DFT results

DFT-PBE predicts that tetragonal NaBiF2Cl2 (P4mm) has a theoretical VBM–CBM gap of 2.7 eV.

rev-vdW-DF2 gives 3R-molybdenum(IV) telluride (R3m) (remark: without LO-TO splitting) a highest optical phonon frequency at Γ of 280 1/cm. In experiments on MoTe2 (P63/mmc), the highest zone-centre phonon is 290 cm⁻¹ (micro-Raman).

DFT-PBEsol predicts that trigonal HgZnTe2 (P3m1) (using the CdZnTe2 cell parameters) has a mean NN distance of 2.696 angstrom and a mean distance between the mercury site and the 4 closest atoms of 2.784 angstrom.

r2SCAN+D3(BJ) predicts that WSSe (R3m) has a theoretical VBM–CBM gap of 1.1 eV. In experiments on WSSe (R3m), the optical gap is 1.84 eV (film, 1 layer, photoluminescence band centre).

rev-vdW-DF2 gives Ge2SSe (P21/m) (-1.5% uniaxial strain along [010]) a mean atomic volume of 22 Å3/atom.

DFT-PBE predicts that Mo4AlS8 (F-43m) (+1.5% biaxial strain in the (001) plane, other dimensions held) has a largest local spin magnetic moment μ_spin of 0.000 μ_B.

PET-OMAD-S (machine-learned potential) predicts that orthorhombic W2MoSi6 (C222) (ε_biax = -2% in the (010) plane) (remark: without LO-TO splitting) has a highest optical phonon frequency at Γ of 442 1/cm.

DFT-PBE gives cubic In4Sb3P (P-43m) (using the In4Sb3As cell parameters) a mean NN distance of 2.753 angstrom and a mean distance between the phosphorus site and the 4 closest atoms of 2.678 angstrom.

rev-vdW-DF2 predicts that rhombohedral PbSnCTe (R3m) (ε_[11-20] = +1%, uniaxial) (remark: doubtful) has a strain energy of 0.167 meV atom⁻¹.

DFT-PBEsol gives orthorhombic Ti3CN2 (Immm) (ε_biax = -2.4% in the (010) plane) a density of states N(E) averaged over approximately EF ± 0.2 eV of 0.337 states/eV per atom, a strain energy of 26.33 meV atom⁻¹ and an average in-plane stress (σxx + σyy)/2 (tensile > 0) of -19.25 GPa.

DFT-PBEsol gives Fe4Ni (Fmmm) (+2% biaxial strain in the (001) plane, other dimensions held) a density of states N(E) averaged over approximately EF ± 0.2 eV of 1.089 states/eV per atom, a spin polarization around the Fermi energy of -0.36 %, a largest local spin magnetic moment μ_spin of 2.451 μ_B, a strain energy of 10.78 meV atom⁻¹ and an average in-plane stress (σxx + σyy)/2 (tensile > 0) of 7.710 GPa.

DFT-PBEsol gives monoclinic Ni4Cd3Ge3 (P2/m) a formation energy per atom of -0.2 eV per atom.